* Mn2NSe (space group Cmcm): r2SCAN volume per atom 17 Å3/atom
* BiNbO2(SeO3)2 (space group #39): r2SCAN+rVV10 volume per atom 14 Å3/atom
* SbN (space group Pnma): r2SCAN+D4 volume per atom 19 Å3/atom
* ordered Mg0.5Hg0.25Cd0.25S (space group #31): r2SCAN volume per atom 24 Å3/atom
* Ag2CuTaS4 (space group P-42m): HSE06 volume per atom 26 Å3/atom
* Al2VO5 (space group C2/c): r2SCAN volume per atom 9 Å3/atom
* half-Heusler ZrNiGe (space group F-43m): r2SCAN volume per atom 17 Å3/atom
* CsInTe2 (space group #140): r2SCAN+rVV10 volume per atom 39 Å3/atom; vs experiment: CsInTe2 (C2/c): volume = 42.56 Å³/atom (293 K, diffraction)